Simulation summary

At the r2SCAN0 level, ordered Ge0.75Si0.25O2 (P3221, no. 154) shows a cell volume per atom of 13.3 Å³ per atom.
At the DFT-r2SCAN level, Fe6CoGa (P4/mmm) shows a maximum local moment m_max of 2.85 μ_B, a spontaneous magnetization of 2.17 T, a magnitude of the spin polarisation of the Fermi-level density of states of 9 % and a magnetic energy difference ΔE = E_other − EFM (lowest-energy other order) of 165 meV per magnetic atom.
Experiment gives Rb2CO3 (P21/c) a formation enthalpy of -1136 kJ/mol (298 K). At the DFT-r2SCAN level, beta-rubidium carbonate shows a ΔHf of -1.88 eV atom⁻¹.
According to G0W0 from r2SCAN (with r2SCAN's spin-orbit coupling added), zinc-blende GaSb (F-43m) has a calculated Eg^dir (G0W0+SOC) of 0.70 eV and a calculated direct QP gap minus fundamental QP gap (G_0W_0, SOC included) of 0.00 eV.
At the r2SCAN with the RPA's correction level, a neutral O vacancy in Au2O3 (Fdd2) shows a V_O formation energy (RPA-corrected) of 0.96 eV.
According to DFT-r2SCAN, Er2Mo2C3 (C2/m) has a ΔHf of -0.50 eV atom⁻¹.
At the r2SCAN+rVV10 level, Mg5O4(OH)2 (R-3m, no. 166) shows a volumetric mass density of 3.25 g/cm³, a formation energy with respect to competing phases of 12 meV atom⁻¹ and an E_coh of 4.96 eV atom⁻¹.
According to DFT-r2SCAN, NaCl-type barium oxide has a cell volume per atom of 21.3 Å³ per atom.
According to DFT-r2SCAN, the (1 1 0) facet of Gd2Hf2O7 (gadolinium hafnate) (Fd-3m, no. 227) has an E_surf of 1.29 J/m2.
At the the study of a defect (r2SCAN, against HSE06's band edges) level, Ga_i in scandium indium oxide (Sc2In4O9) (P-3c1, no. 165) shows a defect formation energy (DFE) with EF at the center of the band gap, under defect-favoring growth conditions of -0.49 eV and a ΔEf of the interstitial (EF at mid-gap, μ of the pure element) of -1.12 eV.
In experiments on Al (α-Al, fcc, Fm-3m), the work function is 4.28 eV. At the DFT-r2SCAN level, the (3 1 1) facet of fcc aluminum shows an E_vac − EF of 4.26 eV.
According to r2SCAN+rVV10, Zn2SnS4 (I-42m) has a volumetric mass density of 4.07 g/cm³, a formation energy with respect to competing phases of 49 meV atom⁻¹ and an E_coh of 3.44 eV atom⁻¹.
At the PET-MAD, by classical dynamics level, NaCl-type scandium bismuthide (temperature: 1200) shows an average linear CTE (300–1200 K, MD with a universal MLIP) of 12.5 ppm/K.
According to r2SCAN+rVV10, rubidium neodymium telluride (RbNdTe4) (P4/nbm, no. 125) has a compression modulus of 30 GPa.
At the DFT-r2SCAN level, the (2 1 1) facet of mercury ruthenium oxide (Hg2Ru2O7) (Fd-3m, no. 227) shows an E_vac − EF of 6.13 eV.
In the lab, CaAgP (P-62m) shows a volume of 19.93 Å³/atom (diffraction). At the DFT-r2SCAN level, calcium silver phosphide (CaAgP) (P-62m, no. 189) shows a cell volume per atom of 19.9 Å³ per atom.
At the DFT-r2SCAN level, Ni8Zn8CSb8 (Imm2) (no spin) shows a volumetric mass density of 7.82 g/cm³, an E_coh of 3.17 eV atom⁻¹ and a DOS(EF) of 0.289 per eV per atom.
At the DFT-r2SCAN level, CaGe(PO4)2 (C2/c, no. 15) shows a ΔHf of -2.52 eV atom⁻¹.
At the DFT-r2SCAN level, He_i in Nb4Rh intermetallic (R-3m, no. 166) shows a change in total cell magnetisation on addition of one helium atom of 0.00 μ_B.
According to DFT-r2SCAN, Dy2Ir2Sn intermetallic (C2/c, no. 15) (face: (1 0 0), rich: Sn) has a surface formation energy of the most stable termination of the (100) facet at the upper limit of the tin chemical potential of 1.07 J/m2 and a Φ of the (100) surface (lowest-energy termination, Sn-rich limit) of 4.02 eV.
According to DFT-HSE06, NiHg7As8P8 (P1) has a calculated direct band gap of 0.43 eV.
In experiments on PbI2 (P-3m1), the band gap is 2.32 eV (298 K, direct). According to DFT-HSE06, 12R-lead iodide has a calculated energy gap of 2.95 eV.
According to r2SCAN+rVV10, the (0 1 0) facet of CdIn4Sb4Se (Cm, no. 8) has an E_surf of 0.54 J/m2.
According to DFT-r2SCAN, BaRh3Pb2 (P6/mmm) has a shear modulus of 53 GPa and a Young's modulus of elasticity of 135 GPa.